Calculations on Ge$_{4}$Te$_{3}$S (P2/c) with r2SCAN+rVV10 yield a volume of 26 Å^3/atom.
Calculations on L10 TiHg (P4/mmm) with DFT (LDA) yield a volume of 17 Å^3/atom. In experiments on it, the volume is 18.29 Å³/atom (diffraction).
Calculations on PaZn3 (P63/mmc) with DFT-r2SCAN yield a volume of 18 Å^3/atom.
Calculations on intermetallic RhZn$_{7}$ (Fm$\bar{3}$m) with DFT-r2SCAN yield a volume of 14 Å^3/atom.
With DFT-r2SCAN, we obtain for CdGaSbS (Pmm2) a volume of 27 Å^3/atom.
Calculations on the calcium zirconium oxide Ca$_{6}$ZrO$_{8}$ (Fm$\bar{3}$m) with DFT-r2SCAN yield a volume of 14 Å^3/atom.
Calculations on the barium niobium oxide Ba$_{4}$Nb$_{4}$O$_{11}$ (P4/mmm) with DFT-r2SCAN yield a volume of 14 Å^3/atom.
With DFT-r2SCAN, we obtain for LuMn2Ge2 (I4/mmm) a volume of 17 Å^3/atom.